Ba2Ni3Ga [Pmm2] | optB88-vdW (remark: doubtful: it includes the strain energy of another functional's geometry) | formation energy from the elements: -0.19 eV atom⁻¹
MgZr6Al [P4/mmm] | EAM (force field) | bulk modulus: 95 GPa
AuNCO [Cmcm] | rVV10 | theoretical smallest direct gap: 1.586 eV
Mg3CdSSeTe2 [Cm] | r²SCAN0+SOC | theoretical E_g: 3.17 eV
AlZn2SbSO5 [P1], on the lattice of ScZn2SbSO5 | r2SCAN (remark: without LO-TO splitting) | maximum zone-center phonon frequency (no LO-TO splitting): 594 1/cm
RbHS [Cmcm], -2% biaxial strain in the (001) plane | r2SCAN | a: 4.863 Å | b: 7.062 Å | cell length c: 8.840 Å | crystallographic density D_x: 2.593 g/cc | ⟨d_NN⟩: 2.001 Å | distance from sulfur to the closest atom in its first coordination shell: 1.347 Å
half-Heusler TaIrSn | RS-DDH | theoretical E_g: 1.28 eV; vs measured: optical gap 2.4 eV (diffuse reflectance)
Li2OsCl6 [R-3] | r²SCAN+D3(BJ) (remark: doubtful: the run may have ended in a false, metastable or unconverged electronic or spin state) | frequency of the lowest Γ-point optical mode (negative values denote imaginary frequencies): -601.3 1/cm